DFT results

rhombohedral CsBiF4 [#166] / DFT (PBEsol) / mh* (harmonic average over directions) 1.839 m_0
orthorhombic Sn3HfZr2O9 [#65] / DFT (PBEsol) / calculated Eg^dir 1.790 eV
tetragonal LiLaTe2O8 [#82] / DFT (PBE) (remark: doubtful: it includes the strain energy of another functional's geometry) / ΔEf -1.60 eV/atom
orthorhombic ordered Na0.5Li0.5BiO3 [#65], constrained to the NaLiNb2O6 lattice / DFT (PBE) / average nearest-neighbor distance 2.084 Å / average Bi-site bond length (6 nearest neighbors) 2.036 Å
Ag8S [Immm], started as Imm2 / DFT (PBEsol) / density of states N(E) averaged over approximately EF ± 0.2 eV 0.190 states/eV per atom / structural energy difference relative to the Immm form 0.010 meV/atom
monoclinic ordered Zr0.5Hf0.5Si [#6] / DFT (PBEsol) / density of states N(E) averaged over approximately EF ± 0.4 eV 0.289 states/eV per atom
L12 Pd3Sn [#221], +0.5% strain applied along the [111] axis / DFT (PBE) / min. optical phonon freq. at Γ (imag. as negative) 100.1 cm⁻¹
trigonal ordered MoSe1.5Te0.5 [#156] / GW (G0W0 from PBE) / calculated Eg^dir 1.478 eV [measured: MoSe1.5Te0.5 (alloy, P63/mmc): optical gap = 1.42 eV (1 layer, photoluminescence peak)]
rhombohedral Bi2Te2S [#160] / r2SCAN+rVV10 / calculated Eg^dir 1.065 eV [measured: Bi2Te2S (R-3m): band gap = 0.22 eV (polycrystal, from the Seebeck coefficient against temperature)]
hexagonal Cs5SeCl3 [#189] / PW91 (remark: doubtful) / mh* (harmonic average over directions) 3.680 m_0
HfSnO4 [P-3m1] / DFT (PBE) / mh* (harmonic average over directions) 1.719 m_0
monoclinic Ti2AgAl5 [#3] / EAM (force field) / bulk modulus 70 GPa
monoclinic CdZn5O6 [#8] / PBE0@PBE / calculated Eg^dir 2.741 eV
hexagonal Ni3GeS4O [#187] / CHGNet 0.3.0 (machine-learned potential) / V/N 15.4 A^3/atom
monoclinic ordered Mg1.5Cd0.5NiTe3 [#6] / SevenNet-l3i5 (machine-learned potential) / arithmetic mean of the Voigt and Reuss shear moduli 11.75 GPa / aggregate Young's modulus Y (VRH) 31.90 GPa / ν (Hill average) 0.357 / vL (polycrystal) 3.279 km/s / transverse wave speed cT in a polycrystalline solid 1.544 km/s / Debye characteristic temperature from elastic data 166.5 K
cubic SrSnO3 [#221], constrained to the SrTiO3 lattice / MACE-MPA-0+D3(BJ) (machine-learned potential) / min. optical phonon freq. at Γ (imag. as negative) 125.3 cm⁻¹